DFT results

optPBE-vdW gives cadmium at the lutetium position in Sr<sub>2</sub>LuBiO<sub>6</sub> (C2/m) (1 of 4 replaced) (remark: doubtful: the moment doesn't fit the electron count, so bands are partly filled on this k-mesh) a net spin moment of the cell of 0.772 μB and a largest spin moment on one atom of 0.076 μB.

r2SCAN meta-GGA gives the (10-11) Ta<sub>7</sub>V<sub>6</sub> surface (R-3m) (12.9 Å thick film) a work function of 4.09 eV.

PET-OMat-S (machine-learned potential) gives Co<sub>2</sub>PdPt (P-1) a shear modulus (Hill average) of 67.11 GPa, a Young's modulus (Hill average) of 179.2 GPa, a highest zone-centre vibration of the computed cell of 257.6 cm⁻¹, a Poisson's ratio (Hill average) of 0.335, a longitudinal speed of sound in a polycrystal of 4.565 km/s and a transverse speed of sound in a polycrystal of 2.273 km/s.

SevenNet-0 (machine-learned potential) gives a neutral oxygen interstitial defect in Ca<sub>2</sub>La<sub>4</sub>As<sub>3</sub>N<sub>2</sub> (I4/mmm) (33-site supercell, all Δμ = 0 relative to the elemental phases) a formation energy of -3.27 eV.

r2SCAN meta-GGA gives a neutral iridium-site vacancy in V<sub>6</sub>IrGe (Pm-3) (simulation box of 32 atoms) a mean outward shift of the defect site's first shell of neighbours of -0.025 Å and a largest shift of a host atom of 0.032 Å.

SOGGA gives the (1 0 0) MgZn<sub>2</sub>S<sub>2</sub>Se surface (Imm2) (11.7 Å thick film) an electron affinity of 3.56 eV.

MACE-MPA-0 (machine-learned potential) gives ordered Ta<sub>0.5</sub>Nb<sub>0.5</sub>P<sub>2</sub> (P-1) a transverse speed of sound in a polycrystal of 3.333 km/s and an elastic Debye temperature of 440.0 K.

HSE12s+SOC gives the (0 1 0) Y<sub>3</sub>Ag<sub>2</sub>Si<sub>4</sub> surface (C2/m) (6.3 Å thick film) a work function of 3.81 eV.

r2SCAN meta-GGA gives rhenium at the cobalt position in PtCoO<sub>2</sub> delafossite (1 of 7 replaced) (remark: doubtful: two programs disagree under PBEsol) a substitution energy of 2.36 eV.

HSE06 hybrid DFT gives bromine at the oxygen position in rutile germanium oxide (1 of 16 replaced) a calculated widest gap near the Fermi level of 2.522 eV and a calculated gap between filled and empty levels of 0.000 eV. In the lab, undoped GeO2 (rutile, P42/mnm) shows a band gap of 4.68 eV (10 K, optical absorption).

HSE06 hybrid DFT gives CaCu3Ge4O12 (Im-3) a calculated band gap of 3.90 eV.

PET-OMat-S (machine-learned potential) gives the (10-10) CaIr<sub>2</sub>RhAl<sub>4</sub> surface (R-3m) (3.6 Å thick film) a surface energy of 1.62 J/m².

HSE06 hybrid DFT gives manganese at the copper position (site 1 of 2) in ordered CuIn<sub>0.5</sub>Al<sub>0.5</sub>S<sub>1.5</sub>Se<sub>0.5</sub> (P1) (1 of 8 replaced) (remark: doubtful: it includes the strain energy of another functional's geometry) a substitution energy of 0.44 eV.

r2SCAN meta-GGA predicts that boron at the carbon position in titanium aluminum carbide 312 MAX phase (1 of 16 replaced) has a density of states within about 0.4 eV of the Fermi level of 0.305 states/eV per atom.

rev-vdW-DF2 predicts that HfPt<sub>4</sub>Se<sub>10</sub> (P-3m1) has a density of states within about 0.4 eV of the Fermi level of 0.209 states/eV per atom.

GW (G₀W₀@r²SCAN) gives a neutral selenium antisite on the platinum site (next to 6 Se) in ordered SnPtS<sub>0.5</sub>Se<sub>3.5</sub> (P1) (simulation box of 36 atoms) a calculated widest gap near the Fermi level of 1.173 eV and a calculated gap between filled and empty levels of 1.173 eV.

r2SCAN meta-GGA predicts that the (10-11) CsNa<sub>2</sub>Bi surface (P-3m1) (8.9 Å thick film) has a surface energy of 0.29 J/m².

GGA-PBEsol predicts that the (1 1 0) Rh<sub>3</sub>Pt surface (P4/mmm) (7.6 Å thick film) has a surface energy of 2.65 J/m².

r2SCAN meta-GGA predicts that the (11-20) Zr<sub>6</sub>AlN surface (R-3) (4.2 Å thick film) has a density of states within about 0.2 eV of the Fermi level of 1.130 states/eV per atom.

WC predicts that ordered Ta<sub>1.5</sub>Nb<sub>0.5</sub>Se<sub>1.5</sub>S<sub>1.5</sub> (Pm) (remark: doubtful: it includes the strain energy of another functional's geometry) has an energy of mixing from Nb4Se3S3 and Ta4Se3S3 in the Pm structure of -2.810 meV/atom.

PET-OMat-S (machine-learned potential) predicts that Ir<sub>4</sub>CoRu<sub>4</sub> (Imm2) has a transverse speed of sound in a polycrystal of 3.491 km/s and an elastic Debye temperature of 480.0 K.

GGA-PBEsol gives Mg<sub>2</sub>Ru<sub>2</sub>Sn (P4/mbm) a volume of 18.0 Å³ per atom.

r2SCAN meta-GGA predicts that a film, in (110) orientation, of MgY<sub>2</sub>Ag (ca. 10 Å thick, outermost silver exchanged for gold) has a work function of 3.67 eV.

PET-OMat-S (machine-learned potential) gives CoRhZnB (P2<sub>1</sub>) an energy of mixing from Rh2ZnB and Co2ZnB in the Cmcm structure of 32.38 meV/atom.

HSE06 hybrid DFT predicts that titanium at the chromium position in CrGaAl<sub>2</sub> (I4/mmm) (1 of 8 replaced) (remark: doubtful) has a net spin moment of the cell of 2.651 μB.

r²SCAN+rVV10 gives gold at the magnesium position (next to 4 Ag and 2 Mg) in Sr<sub>2</sub>Mg<sub>3</sub>Ag<sub>2</sub> (C2/m) (1 of 12 replaced) (remark: doubtful: it includes the strain energy of another functional's geometry) a substitution energy of -0.72 eV.

WC gives AgCu9 (Pmmm) (remark: doubtful: it includes the strain energy of another functional's geometry) a formation energy of 0.04 eV per atom.

r2SCAN meta-GGA gives Ba2NbIrO6 (No. 225) a calculated widest gap near the Fermi level of 1.615 eV and a calculated gap between filled and empty levels of 1.615 eV.

r2SCAN meta-GGA gives PtAg4 (I4/m) a volume of 16.8 Å³ per atom.

TPSS gives a neutral iridium-site vacancy in IrRhNiAl<sub>3</sub> (P3m1) (simulation box of 36 atoms) a density of states within about 0.4 eV of the Fermi level of 0.451 states/eV per atom.

HSE06 hybrid DFT gives a film, in (11-20) orientation, of ordered Mg<sub>0.25</sub>Cd<sub>0.5</sub>Hg<sub>0.25</sub>Te (ca. 9 Å thick, outermost tellurium exchanged for sulfur) a calculated smallest direct gap of 1.744 eV.

MACE-MPA-0+D3(BJ) (machine-learned potential) gives arsenic at the antimony position (next to 4 Ga) in ordered In<sub>0.5</sub>Ga<sub>0.5</sub>P<sub>0.5</sub>Sb<sub>0.5</sub> (P-4m2) (1 of 8 replaced) a substitution energy of -0.38 eV.